DFT results

## ordered Sc0.75Ga0.25N in Pm
DFT-PBE results
calculated largest eigenvalue gap in the neighborhood of the Fermi level: 1.161 eV
calculated energy gap between occupied and unoccupied states: 1.161 eV

## AlGa2ScO6 in R3, scandium-site hafnium (Hf_{Sc}), sublattice concentration 1/4
WC results
calculated largest eigenvalue gap in the neighborhood of the Fermi level: 3.471 eV
calculated energy gap between occupied and unoccupied states: 0.000 eV

## AlGa4YN6 in Cm, neutral aluminum self-interstitial (Al_{i}), 36-site supercell
optB88-vdW results
calculated largest eigenvalue gap in the neighborhood of the Fermi level: 1.211 eV
calculated energy gap between occupied and unoccupied states: 0.000 eV

## ordered Mg0.4Zn0.6O in R3m, oxygen-site sulfur (S_{O}) (site 2 of 5), sublattice concentration 1/15
PBE0@PBE results
calculated largest eigenvalue gap in the neighborhood of the Fermi level: 3.260 eV
calculated energy gap between occupied and unoccupied states: 3.260 eV
expt.: Mg0.4Zn0.6O (alloy, wurtzite, P63mc): optical gap 4.35 eV (film, 298 K, direct-gap plot, excitonic edge, barrier layer, optical transmittance)

## titanium dioxide in I4/mmm
DFT (r2SCAN) results
calculated largest eigenvalue gap in the neighborhood of the Fermi level: 1.964 eV
calculated energy gap between occupied and unoccupied states: 1.964 eV
expt.: TiO2 (phase not stated): band gap 3.0 eV (bulk)

## willemite-II silicon nitride, neutral missing silicon atom (V_{Si}), 28-site supercell
DFT-PBEsol results
calculated largest eigenvalue gap in the neighborhood of the Fermi level: 3.301 eV
calculated energy gap between occupied and unoccupied states: 0.000 eV
expt.: undoped Si3N4 (Fd-3m): band gap 4.85 eV (powder, soft X-ray emission and absorption)

## ordered AlP0.4As0.6 in R3m, aluminum-site silicon (Si_{Al}) (site 3 of 5), sublattice concentration 1/15
DFT-PBEsol results
remark: doubtful: it relaxed to a cell whose proportions differ from the given one's by over 8%
calculated largest eigenvalue gap in the neighborhood of the Fermi level: 1.107 eV
calculated energy gap between occupied and unoccupied states: 0.000 eV

## AlGa3In2N6 in Pm, neutral missing gallium atom (V_{Ga}) (site 2 of 3), 24-site supercell
hybrid DFT (HSE06) results
remark: doubtful
calculated largest eigenvalue gap in the neighborhood of the Fermi level: 0.888 eV

## MnSe in R-3m
DFT-PBEsol results
calculated largest eigenvalue gap in the neighborhood of the Fermi level: 0.304 eV
calculated energy gap between occupied and unoccupied states: 0.304 eV
expt.: MnSe (NaCl type, Fm-3m): band gap 2.5 eV

## boron nitride in P-6m2, neutral missing nitrogen atom (V_{N}) (site 2 of 2), 48-site supercell
hybrid DFT (HSE06) results
calculated largest eigenvalue gap in the neighborhood of the Fermi level: 3.163 eV
calculated energy gap between occupied and unoccupied states: 0.769 eV
net μ_spin per cell: 1 Bohr magnetons
largest local magnetic moment (spin contribution): 0.099 Bohr magnetons
expt.: undoped BN (P-6m2): optical gap 6.04 eV (deep-UV cryogenic micro-photoluminescence of the exciton)

## InGaAl2N4 in P-42m, O substituting for N, 1 in 16
r2SCAN+D4 results
calculated largest eigenvalue gap in the neighborhood of the Fermi level: 2.074 eV
calculated energy gap between occupied and unoccupied states: 0.000 eV

## ZnCd2MgO4 in Pm
DFT-PBEsol results
calculated largest eigenvalue gap in the neighborhood of the Fermi level: 0.489 eV
calculated energy gap between occupied and unoccupied states: 0.489 eV

## ordered GaSe0.625S0.375, neutral missing sulfur atom (V_{S}) (site 1 of 3) in a sheet, 32-site supercell
HSE06@PBE results
calculated largest eigenvalue gap in the neighborhood of the Fermi level: 1.156 eV
calculated energy gap between occupied and unoccupied states: 1.156 eV

## ordered MoS1.5Te0.5 in P3m1, neutral missing tellurium atom (V_{Te}), 24-site supercell
r2SCAN+rVV10 results
calculated largest eigenvalue gap in the neighborhood of the Fermi level: 0.226 eV
calculated energy gap between occupied and unoccupied states: 0.226 eV

## Al4InCuS8 in R3m
HSEsol results
calculated largest eigenvalue gap in the neighborhood of the Fermi level: 1.964 eV
calculated energy gap between occupied and unoccupied states: 1.964 eV

## SnHfS4 in P-3m1, sulfur-site nitrogen (N_{S}) (next to 3 Hf), sublattice concentration 1/16
PBE+D3(BJ) results
calculated largest eigenvalue gap in the neighborhood of the Fermi level: 0.935 eV
calculated energy gap between occupied and unoccupied states: 0.000 eV

## Sn3Ge3N8 in P-6, Bi substituting for Sn, 1 in 6
DFT-PBEsol results
calculated largest eigenvalue gap in the neighborhood of the Fermi level: 0.209 eV
calculated energy gap between occupied and unoccupied states: 0.000 eV

## ordered Ge0.25Si0.75O2 in C2, neutral silicon self-interstitial (Si_{i}), 24-site supercell
HSE06@PBE results
calculated largest eigenvalue gap in the neighborhood of the Fermi level: 3.700 eV
calculated energy gap between occupied and unoccupied states: 3.700 eV

## rock salt cesium chloride in Fm-3m, neutral missing cesium atom (V_{Cs}), 32-site supercell
PBEsol0 results
remark: doubtful: the run may have ended in a false, metastable or unconverged electronic or spin state
calculated largest eigenvalue gap in the neighborhood of the Fermi level: 4.198 eV
calculated energy gap between occupied and unoccupied states: 2.729 eV
net μ_spin per cell: 0.999 Bohr magnetons
largest local magnetic moment (spin contribution): 0.111 Bohr magnetons
expt.: undoped CsCl (Pm-3m): band gap 8.3 eV

## Sn4S5Se3 in Pm, neutral S vacancy (site 5 of 5), 24-atom cell
HSE06@PBE results
calculated largest eigenvalue gap in the neighborhood of the Fermi level: 0.965 eV
calculated energy gap between occupied and unoccupied states: 0.965 eV
expt.: undoped SnS1.25Se0.75 (alloy, P-3m1): optical gap 1.71 eV (300 K, piezoreflectance)

## ordered In0.5Ga0.5N in P3m1, gallium-site magnesium (Mg_{Ga}), sublattice concentration 1/9
DFT-PBE results
remark: doubtful
calculated largest eigenvalue gap in the neighborhood of the Fermi level: 0.372 eV
expt.: In0.5Ga0.5N (alloy, wurtzite, P63mc): band gap 1.75 eV (film, 295 K, optical absorption)

## Rb2NiF6 in Fm-3m, O substituting for F, 16.7% O
HSE03 results
remark: doubtful: the result may have an error that comes from the set-up or the analysis
calculated largest eigenvalue gap in the neighborhood of the Fermi level: 1.819 eV

## ordered Zr0.25Ti0.75O2 in C222
DFT-PBEsol results
calculated largest eigenvalue gap in the neighborhood of the Fermi level: 2.215 eV
calculated energy gap between occupied and unoccupied states: 2.215 eV

## Zn2CdTe3 in P3m1, zinc-site copper (Cu_{Zn}) (site 1 of 2), sublattice concentration 1/8
DFT-PBE results
calculated largest eigenvalue gap in the neighborhood of the Fermi level: 0.698 eV
calculated energy gap between occupied and unoccupied states: 0.000 eV